Task: estimate the PBE result for Na2NbSbO6 (R-3, #148).
Answer: cell volume per atom 12.0 Å^3/atom

Task: estimate the SevenNet-l3i5 (machine-learned potential) result for CuAu-ordered AlGaN2 (P-4m2).
Answer: cell volume per atom 11.2 Å^3/atom

Task: estimate the PBE+D3(BJ) result for Sn2PtS6 (P-3m1, #164).
Answer: cell volume per atom 20.8 Å^3/atom

Task: estimate the PBEsol result for GaAlO3 (R-3, #148) (R-3 ordered phase, 62% dissimilar pairs).
Answer: cell volume per atom 9.2 Å^3/atom

Task: estimate the Stillinger-Weber (force field) result for tiemannite (HgSe).
Answer: cell volume per atom 28.1 Å^3/atom
Measurements on it find a volume of 27.98 Å³/atom (diffraction).

Task: estimate the PBEsol result for ordered InSe0.75S0.25 (Pm-3m, #221) (-1.5% uniaxial deformation along [111]).
Answer: cell volume per atom 23.9 Å^3/atom

Q: What does PBE give for ordered Sr0.5Ca0.5CuO2 (I4/mmm, #139) ((001) in-plane biaxial strain of +1%)?
A: The cell volume per atom is 13.0 Å^3/atom.

Task: estimate the WC result for SrMoO3 (Pm-3m, #221) (pressure: 20 GPa).
Answer: cell volume per atom 11.5 Å^3/atom

Task: estimate the PBE+U result for Be3CoFe8O16 (P-4m2).
Answer: cell volume per atom 9.9 Å^3/atom

Task: estimate the PET-OMat-S (machine-learned potential) result for SrCaTiMnO6 (Pmmm, #47) ((001) in-plane biaxial strain of +1.5%).
Answer: cell volume per atom 11.8 Å^3/atom

Task: estimate the PBE result for Ba2TiMoO6 (P4/mmm, #123) (-3.6% uniaxial deformation along [110]).
Answer: cell volume per atom 13.2 Å^3/atom

Task: estimate the PBE result for Ti3Co3GeSi2 (P-62m).
Answer: cell volume per atom 13.3 Å^3/atom